Simulation summary

Formula, Space group, Functional, Atomic volume [A^3/atom], measured
Li3Sc2S4Cl, R-3m, r²SCAN, 17.7, -
Ra3Bi2O7, I4/mmm, r²SCAN, 18.4, -
Fe5O6F2, Imm2, r²SCAN, 11.4, -
Co2SeS3, P21, r²SCAN, 14.8, -
LaPt2Pb, P6_3/mmc, r²SCAN, 22.8, -
CuMnSbO6, C2/m, r²SCAN, 10.2, -
Cu2Mg3S4, R-3m, r²SCAN, 16.4, -
Ge4H9Br7, P1, r²SCAN+D4, 22.9, -
MnOsO4, I4_1md, r²SCAN+U, 10.6, -
KCuSe, P4/nmm, r²SCAN, 22.8, KCuSe (P63/mmc): volume 24.06 Å³/atom (diffraction)
MgCuSi, P4/nmm, r²SCAN, 15.7, -
Na5Co3H12, Im-3m, PBE, 8.7, -
Cu2ZnWO5, P4/n, r²SCAN, 12.5, -
LiScAs2O7, C2, r²SCAN, 12.5, -
CeFeSnH2, Cmcm, r²SCAN, 15.0, -
TlMoF4, P4/mmm, r²SCAN+U, 18.6, -
CsPdGaSe3, Cmcm, r²SCAN, 34.9, -
CaBePH, P3m1, r²SCAN+rVV10, 13.4, -
ZrIr5Te2, I4/mmm, PBE, 20.7, -
Sc2Mg2Ru, I4/mmm, r²SCAN, 20.6, -
NbWC, R3m, r²SCAN, 13.2, -
WCl3 (tungsten(III) chloride), R-3c, r²SCAN+U, 22.9, -
GaI, Cmcm, rev-vdW-DF2, 32.2, -
NH4HPI3, P-1, r²SCAN, 22.8, -
Bi4CdSe7, P-3m1, optB86b-vdW, 27.9, -
SiF4 (silicon tetrafluoride), I-43m, HSE06+D3, 15.9, volume 15.83 Å³/atom (diffraction)
Mg2ZnAs2, Cmc2_1, PBE, 20.3, -
Y2Ir3Si5, Ibam, r²SCAN, 16.5, -
V2ReBr8, C2/m, r²SCAN+U, 28.0, -
TlCrS2, R-3m, HSE06, 20.8, TlCrS2 (R3m): volume 19.80 Å³/atom (diffraction)
Fe4Rh5Sb, C2/m, PBE, 14.2, -
TlF, P213, optB86b-vdW, 21.4, TlF (Pma2): volume 21.63 Å³/atom (diffraction)